r2SCAN meta-GGA predicts that W2Zr2C3 in R3m, No. 160 (+0.5% (0001) biaxial strain) has a strain normal to the (0001) plane of -0.385 %.
DFT-LDA predicts that ZnHgTe2 in P3m1, No. 156 has a calculated band gap of 0.2 eV.
DFT (PBEsol) predicts that PbGeZr2O6 in P4/mmm, No. 123 (remark: doubtful) has a hole mass (harmonic mean over directions) of 1.722 m_e.
DFT (PBEsol) gives Nb2SrBa3O9 in P63/mmc, No. 194 (ε_[1-100] = +1.5%, uniaxial) a lattice constant a of 6.049 Å, a lattice constant c of 15.79 Å, a density of 5.559 g/cm³, a mean distance to the nearest neighbour of 2.152 Å, a shortest distance from O to its first shell of neighbours of 1.875 Å and a longest distance from O to its first shell of neighbours of 2.162 Å. In experiments on unstrained Nb2SrBa3O9 (P63/mmc), a = 6.064, c = 15.38 Å (diffraction).
DFT (PBEsol) gives SnSi3O8 in Cmmm, No. 65 ([010], [001] shear strain component = +1.12%) a mean electron effective mass of 0.35 m_e.
DFT-LDA predicts that SnSe2 in Ibam (+1.5% uniaxial strain along [100], other dimensions held) has an energy relative to the unstrained cell of 0.530 meV/atom and a uniaxial stress, positive in tension of 0.357 GPa.
PET-MAD-S 1.6 (machine-learned potential) gives AlScN2 in R-3m, No. 166 an elastic constant C44 of 159.4 GPa, a Poisson's ratio (Hill average) of 0.189, a longitudinal speed of sound in a polycrystal of 10.27 km/s, a transverse speed of sound in a polycrystal of 6.359 km/s and an elastic Debye temperature of 977.3 K.
r2SCAN meta-GGA gives Ag3Zn3Sn2 in Pm a formation energy of 0.1 eV/atom.
HSE06 hybrid DFT predicts that GeSi3 in P3m1 (+2% biaxial strain in the (10-10) plane, other dimensions held) has a calculated band gap of 0.9 eV.
DFT (PBE) predicts that Cd3ZnSSe3 in Cm (+1% biaxial strain in the (001) plane) has a hole mass (harmonic mean over directions) of 0.205 m_e, an energy relative to the unstrained cell of 1.074 meV/atom and a mean in-plane stress, positive in tension of 0.645 GPa.
DFT (PBE) gives a two-dimensional structure of Bi2Se3 a mean in-plane Young's modulus of the sheet of 60.33 N/m.
PBE+D3(BJ) predicts that As2Se3 in C2/m, No. 12 has a lattice constant a of 13.24 Å, a lattice constant b of 3.750 Å, a lattice constant c of 9.275 Å, a density of 5.611 g/cm³, a mean distance to the nearest neighbour of 2.538 Å and a β of the conventional cell of 96.04 °. Experiment gives it a = 13.37, b = 3.73, c = 9.31 Å (powder, diffraction, on the paper's own axes). Experiment gives As2Se3 (monoclinic, P21/c) a density of 4.85 g/cm³ (single crystal, 293 K).
DFT (PBEsol) predicts that L10 PtCo in P4/mmm, No. 123 (remark: doubtful: it includes the strain energy of another functional's geometry) has an energy relative to the CsCl type structure of -194.8 meV/atom.
PET-OMat-S (machine-learned potential) predicts that Mo2WZrSi4 in Pmm2, No. 25 (remark: without LO-TO splitting) has a highest zone-center phonon frequency of 421 cm-1.
r2SCAN+D3(BJ) gives 6H-SiC in P63mc, No. 186 (initially P63mc) a calculated smallest direct gap of 3.552 eV. Measurements on SiC (3C, F-43m) find a smallest direct gap of 6.0 eV (298 K).
SevenNet-l3i5 (machine-learned potential) predicts that CoCrF4 in Cmmm has a lowest optical phonon at the zone centre (negative if imaginary) of -114.4 cm⁻¹.
DFT (PBEsol) predicts that PbGa2CaO6 in R-3, No. 148 (at 3 GPa) has a mean electron effective mass of 0.37 m_e.
DFT (PBEsol) predicts that epsilon-Fe (+1.5% (0001) biaxial strain) has a density of states within about 0.2 eV of the Fermi level of 1.228 states/eV per atom, a mean Fermi velocity of 3.664 10⁵ m/s, an energy relative to the unstrained cell of 8.975 meV/atom and a mean in-plane stress, positive in tension of 9.620 GPa.
DFT (PBEsol) gives Pd6FeMn in P4/mmm, No. 123 a density of 10.97 g/cm³, a mean distance to the nearest neighbour of 2.702 Å, a lattice constant a of 3.842 Å, a lattice constant c of 7.681 Å and a mean distance from the Pd site to its 12 nearest neighbours of 2.717 Å.
DFT (PBE) predicts that PbSiGe2 in Pmm2, No. 25 (ε_[100] = +1.5%, uniaxial) has an energy relative to the unstrained cell of 1.385 meV/atom and a uniaxial stress, positive in tension of 1.063 GPa.
DFT (PBEsol) predicts that GaInZnTe4 in C2, No. 5 (+1.5% (001) biaxial strain) has a volume of 32 Å³/atom.
SevenNet-l3i5 (machine-learned potential) gives CrTa5N6 in P-31m, No. 162 a volume of 11 Å³/atom.
DFT (PBEsol) predicts that Al4In2NAs5 in P3m1, No. 156 has a density of 4.501 g/cm³, a mean distance to the nearest neighbour of 2.351 Å, a lattice constant a of 3.979 Å, a lattice constant c of 19.54 Å and a mean distance from the In site to its 4 nearest neighbours of 2.498 Å.
r2SCAN+SOC predicts that Ga4Sb3P in P-43m, No. 215 (remark: doubtful) has a density of states within about 0.2 eV of the Fermi level of 0.012 states/eV per atom.
DFT (PBEsol) predicts that YF3 in P-3m1, No. 164 (at 12 GPa) has a volume of 13 Å³/atom. Experiment gives YF3 (Pnma) at ambient pressure a volume of 11.95 Å³/atom (diffraction).
PET-OMAD-S (machine-learned potential) gives CaCd2AsBi in P3m1 a formation energy of -0.4 eV/atom.
r2SCAN meta-GGA gives Rh3Si2 in P-3m1, No. 164 (-1% (0001) biaxial strain) a volume of 14 Å³/atom.
r2SCAN meta-GGA predicts that Ru6NbTa5 in C2/m, No. 12 (at 2 GPa) has a density of states within about 0.4 eV of the Fermi level of 0.766 states/eV per atom.
GFN1-xTB (tight binding) gives a sheet of ZrMoSe4 (+1% uniaxial strain in its plane, at right angles to a shortest lattice vector) (remark: doubtful: so small a gap may close between the k-points) a calculated band gap of 0.1 eV.
optB88-vdW predicts that TiSiC2 in R3m has a hole mass (harmonic mean over directions) of 1.418 m_e.
PBE+D4 predicts that Sr3Ba3Cs2 in R3m, No. 160 (ε_[0001] = -2%, uniaxial) has a density of states within about 0.2 eV of the Fermi level of 1.653 states/eV per atom.
DFT (PBE) predicts that Ga4P2AsSb in Pmm2 (+1% biaxial strain in the (100) plane) has a lattice constant a of 4.040 Å, a lattice constant b of 8.205 Å, a lattice constant c of 5.792 Å, a density of 4.649 g/cm³, a mean distance to the nearest neighbour of 2.466 Å and a shortest distance from P to its first shell of neighbours of 2.434 Å.